HSE06+D3(BJ) gives AsF3 in Pna21 (at 4.5 GPa) a theoretical E_g of 6.50 eV. r²SCAN predicts that MgCN2 in #194 has a theoretical E_g of 4.18 eV. MS-PBEl gives Mg4LaY in #216 (biaxial ε_∥ = -4.5%, (110) plane) a theoretical E_g of 0.00 eV. HSE06 predicts that Si2C3 in I-4m2 has a theoretical E_g of 2.12 eV. HSE06 predicts that BaMg2P2O8 in R-3 has a theoretical E_g of 7.47 eV. HSE06 predicts that InGaAl2N4 in #166 (uniaxially strained by -2% along [0001]) has a theoretical E_g of 3.45 eV. HSE06 predicts that Fr2Na3Cl5 in #12 has a theoretical E_g of 5.65 eV. HSE06 gives Ta2NbMo3C3 in #156 a theoretical E_g of 0.00 eV. MS-PBEl predicts that Ag2ZnGeTe4 in #121 has a theoretical E_g of 0.00 eV. r²SCAN predicts that SrMg2Sb2 in #139 has a theoretical E_g of 0.64 eV. HSE06 predicts that HgBr3 in #5 (remark: doubtful: it relaxed to a cell whose proportions differ from the given one's by over 8%) has a theoretical E_g of 3.18 eV. rMS-RPBEl predicts that Mn2AlSi2 in #164 (remark: not the ground state) has a theoretical E_g of 0.00 eV. PBEsol+D3 predicts that Al3PSb2 in #119 has a theoretical E_g of 0.81 eV. PBEsol predicts that Cd2Ga2O5 in R3m (on the lattice of Zn2Ga2O5) has a theoretical E_g of 0.31 eV. r²SCAN predicts that delafossite AgAlO2 in #166 (biaxial ε_∥ = +0.5%, (0001) plane) has a theoretical E_g of 1.87 eV. As measured, unstrained AgAlO2 (R-3m) has an optical gap of 3.6 eV (powder, diffuse reflectance). HSE06 predicts that Hf3Ru2Cu in P4/mmm has a theoretical E_g of 0.00 eV. HISS+SOC gives ZnSiPSb in #9 a theoretical E_g of 1.63 eV. HSE06 predicts that KZnSb in P63/mmc has a theoretical E_g of 1.36 eV. LDA predicts that In3AlP3Bi in #8 has a theoretical E_g of 0.00 eV. PBE0 gives Zn2SSe in #156 a theoretical E_g of 3.33 eV. r²SCAN predicts that Sn3As2Se3S3 in P1 has a theoretical E_g of 0.32 eV. HSEsol gives AuAg2Zn in #139 (lattice fixed to that of AuCu2Zn) a theoretical E_g of 0.00 eV. AM05 predicts that CrMn2Ga in #225 (remark: doubtful) has a theoretical E_g of 0.00 eV. HSEsol predicts that In2Ga3P4As in Imm2 has a theoretical E_g of 1.65 eV. HSE03 gives ScCo2Hf in #225 a theoretical E_g of 0.00 eV. HISS predicts that CdMg3O4 in #160 has a theoretical E_g of 3.38 eV. mTASK predicts that AlBN2 in #115 (biaxial ε_∥ = +1%, (001) plane) has a theoretical E_g of 4.03 eV. PBEsol+DMFT gives KInRuH6 in P312 a theoretical E_g of 2.20 eV. TPSSh predicts that Be2Sn2P3Bi in #5 has a theoretical E_g of 0.67 eV. HSEsol gives V2TeSe3 in P-3m1 a theoretical E_g of 0.00 eV. HSE06 predicts that cubic perovskite BaMoO3 in #221 (uniaxially strained by -3% along [111]) has a theoretical E_g of 0.00 eV. LAK predicts that Pb4Mg2S3Se3 in #12 (lattice fixed to that of Pb4Cd2S3Se3) has a theoretical E_g of 1.42 eV.